Calculated properties

Task: estimate the WC result for AlB2-type MgB2 [P6/mmm].
Answer: volume 9.7 Å³/atom
In experiments on it, the volume is 9.68 Å³/atom (diffraction).

Q: What does LDA (VWN) give for fcc Cu (+3% uniaxial strain parallel to [111])?
A: The density of states within about 0.2 eV of the Fermi level is 0.296 states/eV per atom, the mean Fermi velocity is 10.96 10⁵ m/s, the Drude plasma energy (mean over directions) is 9.058 eV, the Drude plasma energy (in the basal plane) is 9.075 eV, the Drude plasma energy (along c) is 9.024 eV and the resistivity times mean free path, ρλ (mean over directions) is 6.603 10⁻¹⁶ Ω m².
As measured, unstrained Cu (Fm-3m) has a plasma energy of 8.8 eV (Drude fit to optical data) and a plasma energy of 9.3 eV (bulk).